DFT results

Compound, Symmetry, Case, Theory, Remark, Result, measured
SnCSi6, "Pm, #6", -, PBE, doubtful: it includes the strain energy of another functional's geometry, mixing enthalpy with respect to P3m1 SnSi3 and P3m1 CSi3 22.30 meV atom⁻¹, -
MnFe2O4, "I41/amd, #141", -, PBE, -, maximum site-projected spin moment 3.767 Bohr magnetons, "MnFe2O4 (spinel, Fd-3m): ordered moment = 4.6 μB (powder, for Mn, 4.2 K, mean over tetrahedral A site, about 81% Mn, rest Fe, neutron diffraction)"
HfCoNiSi2, "I-4m2, #119", "(100) surface plane, 5.5 Å film", PBEsol, -, average nearest-neighbor distance 2.310 Å; distance between the top and bottom atomic planes of the slab 4.153 Å; min. internuclear distance 2.161 Å, -
MoO3-II, P21/m, "sheet, 2 layers", rVV10, -, hole effective mass (harmonic mean over directions) 1.214 m_0, -
AlPb, P4/mmm, -, LAK, doubtful: the cell and its end members may not have kept one structure, alloy formation energy referenced to the Fm-3m phases of lead and aluminum 488.3 meV atom⁻¹, -
zincblende GaAs, -, "neutral Ga monovacancy, 32-atom cell, As-rich", PET-OMat-S (machine-learned potential), -, defect formation energy 2.3 eV, -
FeCoAs2, "Pmn21, #31", "(010) surface plane, 15.6 Å film", MACE-MPA-0 (machine-learned potential), -, surface energy σ 1.7 J/m2, -
RuIr, P4/mmm, "(110) surface, 7.6 Å film", LDA, -, density of states N(E) averaged over approximately EF ± 0.2 eV 1.147 states/eV per atom, -
HfSiC2, "P63mc, #186", "neutral Si antisite on the C site (next to 1 Hf and 3 Si), 32-atom cell, from the pure elements", LDA, doubtful: it includes the strain energy of another functional's geometry, defect formation energy 0.6 eV, -
TaW2MoN4, "P-3m1, #164", "vanadium-on-Ta substitution, 1 in 4", PET-MAD-S 1.6 (machine-learned potential), -, ΔE_sub -0.7 eV, -
AlCu, "P-6m2, #187", "(11-20) surface plane, 8.3 Å film", PBEsol, -, E_vac − EF 4.2 eV, -
BaCl2, "Pnma, #62", -, PBEsol, -, lattice parameter a 7.761 Å; length of lattice vector b 4.675 Å; length of lattice vector c 9.331 Å, "a = 7.878, b = 4.731, c = 9.415 Å (diffraction, on the paper's own axes)"